How well do first-principles methods describe PrZn3P3 (P63/mmc)?

Lattice constant a
- calculated, PBEsol: 3.979 Å
- experiment: 4.038 Å (diffraction)
- experiment: 4.04 Å (single crystal, single-crystal X-ray diffraction)

Lattice constant c
- calculated, PBEsol: 19.52 Å
- experiment: 19.942 Å (diffraction)

Volume
- calculated, r2SCAN: 20.22 Å³/atom
- calculated, PBE: 20.54 Å³/atom
- experiment: 20.11 Å³/atom (diffraction)